cubic Al$_{16}$Co$_{7}$Zr$_{6}$ (Fm-3m), -0.5% uniaxial strain along [001] | EAM (force field) | mean atomic volume: 16.3 A^3/atom
tetragonal Ge$_{2}$HfO$_{8}$Zr (I-4) | SevenNet-0 (machine-learned potential) | B$_{0}$: 208 GPa
tetragonal Sc$_{2}$SnZn (P4/mmm) | GGA-PBE | mean atomic volume: 20.7 A^3/atom
γ-Nb4N3 (I4/mmm), -1.5% biaxial strain in the (110) plane | PW91 | D(E) averaged from about 0.2 eV below to about 0.2 eV above E$_{F}$: 0.406 states/eV per atom
orthorhombic CHf$_{4}$N$_{3}$ (Cmmm) | SevenNet-0 (machine-learned potential) | mean atomic volume: 11.9 A^3/atom
WMoO4 (P-6m2) | r²SCAN | hole conductivity effective mass (directional harmonic mean): 0.493 mₑ
TiO2 (C2221) | rigid-ion Morse (force field) | frequency of the lowest Γ-point optical mode (negative values denote imaginary frequencies): 20.61 cm⁻¹
tetragonal CN$_{2}$Nb$_{2}$Ti (I4mm), +1.6% uniaxial strain along [001] | GGA-PBE | D(E) averaged from about 0.2 eV below to about 0.2 eV above E$_{F}$: 0.406 states/eV per atom | strain energy E$_{s}$: 4.178 meV atom⁻¹ | uniaxial normal stress (compression negative): 7.500 GPa
monoclinic GaO$_{3}$Sc (C2/m), -3% uniaxial strain along [100] | GGA-PBEsol | theoretical band gap: 3.53 eV
trigonal ordered WS$_{0.5}$Se$_{1.5}$ (P-3m1) | r²SCAN+D3(BJ) | mean atomic volume: 19.8 A^3/atom
rhombohedral ordered Ta$_{0.2}$Nb$_{0.8}$N (R-3m), at 12 GPa | PET-OMAD-S (machine-learned potential) | mean atomic volume: 10.1 A^3/atom
monoclinic C$_{4}$Hf$_{2}$NbTa (C2/m), +1.5% biaxial strain in the (001) plane | r²SCAN | D(E) averaged from about 0.2 eV below to about 0.2 eV above E$_{F}$: 0.293 states/eV per atom | strain energy E$_{s}$: 10.36 meV atom⁻¹ | mean in-plane stress (negative in compression): 9.211 GPa
rhombohedral CoMnO$_{6}$Sn$_{2}$ (R3) | GGA-PBEsol (remark: not the ground state) | maximum local spin moment: 3.977 μ_B
tetragonal AlLaO$_{6}$Sc$_{2}$ (P4/mmm) | SevenNet-0 (machine-learned potential) (remark: without LO-TO splitting) | highest phonon wavenumber at q = 0 (without LO–TO splitting): 672 cm⁻¹
tetragonal lanthanum orthoniobate (I4$_{1}$/a), +2% biaxial strain in the (001) plane | GGA-PBE | unit-cell parameter a: 5.538 Å | length of lattice vector c: 11.52 Å | mass density: 5.560 g/cm³ | average nearest-neighbour interatomic distance: 1.986 Å | minimum first-shell distance around O: 1.881 Å | longest O–neighbour distance in the first coordination sphere: 1.881 Å [experiment: unstrained LaNbO4 (monoclinic, C2/c): density 5.906 g/cm³ (powder, X-ray density, XRD unit cell)]
Ba2SrTi3O9 (Amm2), +0.8% biaxial strain in the (001) plane | PET-OMAD-S (machine-learned potential) | mean atomic volume: 12.6 A^3/atom
Ga2AlN3 (Cc), -1% biaxial strain in the (001) plane | vdW-DF-cx | effective mass of electrons: 0.21 mₑ
monoclinic Co$_{2}$In$_{5}$Zr$_{4}$ (P2/m), +3% biaxial strain in the (001) plane | GGA-PBEsol | unit-cell parameter a: 7.657 Å | unit-cell edge length b: 3.352 Å | length of lattice vector c: 8.766 Å | mass density: 7.825 g/cm³ | average nearest-neighbour interatomic distance: 2.690 Å | minimum first-shell distance around In: 2.766 Å
orthorhombic TiNiSi (Pnma), -2% biaxial strain in the (001) plane | GGA-PBEsol | mean atomic volume: 12.5 A^3/atom [experiment: unstrained TiNiSi (Pnma): volume 13.19 Å³/atom (diffraction)]
tetragonal AsBiRb$_{6}$ (P4/mmm) | GGA-PBEsol | mean atomic volume: 40.5 A^3/atom
orthorhombic BiSbSe$_{3}$ (Pnma) | LDA | mean atomic volume: 26.6 A^3/atom
orthorhombic Ga$_{2}$In$_{2}$P$_{3}$Sb (Cmm2) | PET-OMAD-S (machine-learned potential) | G$_{VRH}$: 30.42 GPa | polycrystalline Young's modulus (Hill): 78.49 GPa | ν (Hill average): 0.290 | empirically estimated Vickers hardness: 4.593 GPa | longitudinal wave velocity of the polycrystalline aggregate: 4.577 km/s | S-wave velocity of the polycrystalline material: 2.488 km/s
cubic ordered Mo$_{0.25}$W$_{0.75}$ (Fm-3m), +2% biaxial strain in the (001) plane, other dimensions held | optB88-vdW | strain energy E$_{s}$: 26.17 meV atom⁻¹ | mean in-plane stress (negative in compression): 12.43 GPa
alpha-caesium tin iodide (Pm-3m) | GW (G0W0@PBE) | theoretical minimum direct band gap: 0.847 eV
cubic barium zirconium oxide (Pm-3m) | PW91 | theoretical band gap: 3.12 eV [experiment: band gap 4.76 eV (cubic perovskite, UV-visible transmittance)]
α-nickel sulphide, +2.4% biaxial strain in the (0001) plane | LDA | mean atomic volume: 12.8 A^3/atom [experiment: unstrained NiS (P63/mmc): volume 13.60 Å³/atom (diffraction)]
tetragonal Li$_{5}$N$_{2}$ScTe (P4/mmm), on the lattice of Li5GaN2Te | PET-OMat-S (machine-learned potential) | C$_{11}$: 51.07 GPa | C$_{12}$: 21.98 GPa | C$_{13}$: 23.35 GPa | C$_{33}$: 246.2 GPa | C$_{44}$: -418.7 GPa
orthorhombic AlGa$_{2}$P$_{3}$ (C222), -3% biaxial strain in the (010) plane | PET-OMAD-S (machine-learned potential) | strain energy E$_{s}$: 14.50 meV atom⁻¹ | mean in-plane stress (negative in compression): -3.946 GPa
Cu$_{2}$S$_{2}$Se$_{2}$W, freestanding sheet, +0.8% biaxial strain in its plane | GGA-PBE | average nearest-neighbour interatomic distance: 2.306 Å | thickness between the outermost atoms: 2.701 Å | minimum first-shell distance around Se: 2.381 Å | longest Se–neighbour distance in the first coordination sphere: 2.469 Å
B2 nickel monoaluminide (Pm-3m), at 2 GPa | GGA-PBEsol | mean atomic volume: 11.6 A^3/atom [experiment: NiAl (Pm-3m) at ambient pressure: volume 11.96 Å³/atom (diffraction)]
tetragonal HfO$_{4}$Sn (I4$_{1}$/a), at 4 GPa | HSE06@PBE | theoretical minimum direct band gap: 5.003 eV
rhombohedral Li$_{2}$MnNb$_{3}$O$_{8}$ (R3m) | GGA-PBE | net magnetic moment μ: 0.15 μB/atom